DFT results

1. MgMnAu2 [P4/mmm, no. 123], (110) facet, 6.8 Å slab: BLYP work function 3.50 eV
2. Mg2Pd3Sb, (11-20) film, about 9 Å thick (on the ordered crystal's own axes), with Li for the outermost Mg: HSE density of states within about 0.2 eV of the Fermi level 0.266 states/eV per atom
3. NbO2I, nanosheet: HSE electron affinity 4.29 eV
4. MgY2Cu2 [P4/mbm, no. 127], neutral Y self-interstitial (Y_i), 30-atom supercell: r²SCAN+D3(BJ)-ATM density of states within about 0.4 eV of the Fermi level 0.676 states/eV per atom
5. NH4At [P-43m, no. 215]: r²SCAN volume 14.6 Å³ per atom
6. BaPdIn [P-62m, no. 189]: SevenNet-0 (machine-learned potential) volume 28.0 Å³ per atom
7. HgZn4S3Te2 [Cm, no. 8], (010) facet, 4.1 Å slab: r²SCAN surface energy 0.24 J/m²
8. LaMnRuP2 [I-4m2, no. 119], (100) facet, 10.0 Å slab: LDA (remark: doubtful: it includes the strain energy of another functional's geometry) surface energy 2.08 J/m²
9. tetragonal Fe2B [I4/mcm, no. 140]: optB86b-vdW density of states within about 0.4 eV of the Fermi level 0.840 states/eV per atom, spin polarisation near the Fermi level -16.74 %, largest spin moment on one atom 1.867 μB [measured: ordered moment = 1.9 μB (tetragonal CuAl2-type, for Fe)]
10. Y8Si3Te3Se [R-3m, no. 166], neutral H in an interstitial position (H_i), vs. pure elements, 30 atoms/cell: SG4 (remark: doubtful: it includes the strain energy of another functional's geometry) formation energy -0.53 eV
11. Sr2Pt3PdSi4 [P-4m2, no. 115], neutral Sr antisite on the Pt site (Sr_Pt) (4-fold site), vs. pure elements, 30 atoms/cell: optB88-vdW (remark: doubtful: it includes the strain energy of another functional's geometry) formation energy 3.37 eV
12. epsilon-GaSe, Au atom occupying a Se lattice site (Au_Se) (site 2 of 2), 1-in-16 replacement: GGA-PBEsol (remark: doubtful: it includes the strain energy of another functional's geometry) substitution energy 2.36 eV
13. orthorhombic CsPbBr3: HSE12s calculated band gap 3.71 eV
14. CrNi5 [P-62m, no. 189], (10-10) facet, 14.7 Å slab: LDA (remark: doubtful) work function 4.56 eV
15. Ba2Pd4SnSb3 [P-4m2, no. 115], neutral missing Sb atom (v_Sb) (5-fold site), vs. pure elements, 30 atoms/cell: r²SCAN+SOC (remark: doubtful: it includes the strain energy of another functional's geometry) formation energy 2.18 eV
16. RbGeF2Cl [P21/m, no. 11], (010) facet, 15.0 Å slab: GGA-PBEsol surface energy 0.15 J/m²
17. RhNiCu2 [R-3m, no. 166], (11-20) facet, 7.7 Å slab: HSE (remark: doubtful) work function 4.20 eV
18. Hf3Ge2 [P4/mbm, no. 127], Re atom occupying a Ge lattice site (Re_Ge), 1-in-12 replacement: r²SCAN+SOC density of states within about 0.4 eV of the Fermi level 0.601 states/eV per atom
19. Al2InSb3 [Cmc21, no. 36]: HSE volume 31.1 Å³ per atom
20. YNiSn [P-62m, no. 189]: r²SCAN density of states within about 0.2 eV of the Fermi level 0.362 states/eV per atom
21. ScMnFe2C [P4/mmm, no. 123], B atom occupying a C lattice site (B_C), 1-in-8 replacement: PBEsol+DMFT largest lasting moment of a d shell in the paramagnet 1.419 μB, largest instantaneous moment of a d shell 2.280 μB
22. BeCd2SeTe2 [Imm2, no. 44]: GGA-PBEsol calculated smallest direct gap 0.850 eV
23. wurtzite InAs [P63mc, no. 186], Ru atom occupying an In lattice site (Ru_In), x_Ru = 12.5%: r²SCAN lattice constant a 4.270 Å, lattice constant c 6.978 Å, mean distance from the doped site to its 4 nearest neighbours 2.390 Å, change in volume per atom -3.345 %
24. La4Ag2O [I4/mmm]: r²SCAN+D4 formation energy -0.98 eV per atom